Calculated properties

crystal, symmetry, case, theory, result, experimental value
8H-ZnS, -, -, HSE03, calculated minimum direct energy gap 3.048 eV, band gap = 3.83 eV (8H)
Al4SbPAs2, "Pm, No. 6", -, GFN1-xTB (tight binding), volume 22.4 Å³ per atom, -
Al2PAs, "R3m, No. 160", "+3% uniaxial strain along [0001], other dimensions held", HSE06@PBE, calculated bandgap energy 1.98 eV, -
YGaN2, "R-3m, No. 166", -, DFT (LDA), electron effective mass 0.40 m0, -
Ta5SiC6, "P31m, No. 157", -, DFT-r2SCAN, DOS near EF (about ±0.4 eV) 0.338 states/eV per atom, -
face-centered cubic Ru, -, -, DFT-PBEsol, volume 13.4 Å³ per atom, Ru (P63/mmc): volume = 13.55 Å³/atom (diffraction)
Zr3Mn3Sn2, "P-6m2, No. 187", -, revTPSS, DOS near EF (about ±0.2 eV) 0.885 states/eV per atom; spin polarization P close to the Fermi level -2.43 %; maximum spin magnetic moment on a single atom 3.409 μ_B, -
Ni, "Fm-3m, No. 225", -, DFT-r2SCAN, net magnetization 0.76 μB per atom, saturation moment per atom = 0.6155 μB